Calculated properties

* AlGaN2 (Pca21): PBEsol calculated Eg^dir 2.815 eV
* chalcopyrite cadmium silicon diarsenide (I-42d): HSE06@PBE calculated Eg^dir 1.028 eV; vs measured: band gap 1.6 eV
* ZrHfSe4 (100) (I-4m2), t_film = 5.3 Å: HSE06 calculated Eg^dir 1.682 eV
* tetradymite-type Sb2SeTe2 (R-3m), sheet, 1 layer: rSCAN calculated Eg^dir 1.074 eV; vs measured: bulk Sb2SeTe2 (R-3m): band gap 0.34 eV (296 K, optical transmission)